First-principles data

- tetragonal Nb3MoRu2 (P4/mmm), -2% (001) biaxial strain: BEEF-vdW electronic DOS in a window of about ±0.2 eV centered on the Fermi energy 0.860 states/eV per atom, average of the two in-plane principal stresses (tension taken as positive) -6.816 GPa
- orthorhombic IrSbTe (Pmn2_1): MACE-MPA-0 (machine-learned potential) modulus of rigidity (Hill average) 63.95 GPa, Hill-averaged Young's modulus 163.4 GPa, Poisson's ratio (Hill) 0.278, aggregate compressional wave velocity VP 4.469 km/s, polycrystalline shear wave velocity 2.478 km/s, Debye temperature (elastic) 287.0 K
- rhombohedral InGaZnO4 (R3m): PET-OMat-S (machine-learned potential) average volume per atom 12.2 Å3/atom
- monoclinic ZrTi5Sn2O (Cm): SevenNet-0 (machine-learned potential) modulus of rigidity (Hill average) 25.92 GPa, Hill-averaged Young's modulus 72.38 GPa, Poisson's ratio (Hill) 0.396, aggregate compressional wave velocity VP 4.860 km/s, polycrystalline shear wave velocity 2.015 km/s, Debye temperature (elastic) 264.6 K
- orthorhombic Ni2PtSi (Pmma): r²SCAN (remark: doubtful: the cell's symmetry or starting geometry may have kept it from a lower structure) electronic DOS in a window of about ±0.2 eV centered on the Fermi energy 0.609 states/eV per atom
- tetragonal LaBi2O4Cl (P4/mmm), +0.5% (001) biaxial strain: PBEsol average volume per atom 17.5 Å3/atom
- monoclinic SnBr4 (C2/c), under 8 GPa: GW (G0W0@HSE06) theoretical lowest direct band-gap energy E_dir 4.179 eV
- orthorhombic ordered W0.5Mo0.5IrCo2 (Amm2): MGGAC electronic DOS in a window of about ±0.2 eV centered on the Fermi energy 0.496 states/eV per atom, spin polarization near the Fermi level 25.33 %, maximum site-projected spin moment 1.331 Bohr magnetons
- LaCo2B2 (I4/mmm), +1.5% uniaxial strain along [001]: r²SCAN a 3.572 Å, lattice parameter c 10.41 Å, crystal density 6.960 g cm⁻³, average nearest-neighbor distance 2.195 Å, minimum first-shell distance around B 1.973 Å, maximum first-shell B–neighbour separation r_max 1.973 Å [experiment: unstrained LaCo2B2 (I4/mmm): a = 3.617 Å (298 K)]
- Ca2HfNbSe6 (P4/mmm): SOGGA (remark: doubtful: it includes the strain energy of another functional's geometry) ΔHf -1.01 eV atom⁻¹
- monoclinic LaScPd2InGa (P2_1/m): PBEsol electronic DOS in a window of about ±0.4 eV centered on the Fermi energy 0.656 states/eV per atom, energy relative to the ordered P2/m structure -8.957 meV atom⁻¹
- cubic TiS2 (Fd-3m), -1% biaxial strain in the (110) plane: PBEsol elastic strain energy 1.598 meV atom⁻¹, average of the two in-plane principal stresses (tension taken as positive) -1.172 GPa
- monoclinic LaFeC2 (Cc), in the CeFeC2 lattice: TASK electronic DOS in a window of about ±0.2 eV centered on the Fermi energy 0.484 states/eV per atom, spin polarization near the Fermi level -49.02 %, maximum site-projected spin moment 1.785 Bohr magnetons
- monoclinic In3Ga4Sb6As (Cm): PET-OMat-S (machine-learned potential) modulus of rigidity (Hill average) 23.51 GPa, Hill-averaged Young's modulus 59.06 GPa, Poisson's ratio (Hill) 0.256, Vickers hardness predicted by an empirical model 3.549 GPa, aggregate compressional wave velocity VP 3.661 km/s, polycrystalline shear wave velocity 2.096 km/s
- orthorhombic Ti4PtNiAl6 (Imm2): LDA (remark: doubtful: it includes the strain energy of another functional's geometry) ΔHf -0.55 eV atom⁻¹
- cubic RbCdCl3: LDA (remark: doubtful: it includes the strain energy of another functional's geometry) ΔHf -1.61 eV atom⁻¹ [experiment: RbCdCl3 (Pnma): formation enthalpy -856.3 kJ/mol (by solution calorimetry)]
- rhombohedral ZnTiF6 (R-3): MS-B86bl theoretical VBM–CBM gap 4.45 eV
- weberite-type Gd3NbO7 (C222_1): PBEsol+SOC maximum site-projected spin moment 6.737 Bohr magnetons, highest atom-resolved orbital moment mL in absolute value 0.017 Bohr magnetons
- TiV2CrN4 (Cmmm): PBEsol (remark: doubtful) ΔHf -1.15 eV atom⁻¹
- orthorhombic MnPt7 (Cmmm), +1.5% (001) biaxial strain: r2SCAN+SOC magnetic moment per atom 0.64 Bohr magnetons per atom
- kesterite Cu2ZnSnSe4 (I-4), -1% axial strain in the [100] direction: PBEsol theoretical VBM–CBM gap 0.00 eV [experiment: unstrained Cu2ZnSnSe4 (I-4): band gap 1.0 eV]
- orthorhombic Nb2PtPd3 (Pmm2), -1.5% (100) biaxial strain: r2SCAN-L electronic DOS in a window of about ±0.2 eV centered on the Fermi energy 0.629 states/eV per atom
- hexagonal HfN (P6_3/mmc), -2.25% strain along [0001], no Poisson relaxation: LDA electronic DOS in a window of about ±0.2 eV centered on the Fermi energy 0.240 states/eV per atom
- B2 NiAl (Pm-3m): HSE06 theoretical VBM–CBM gap 0.00 eV [experiment: band gap 0 eV (CsCl structure, metallic, no gap)]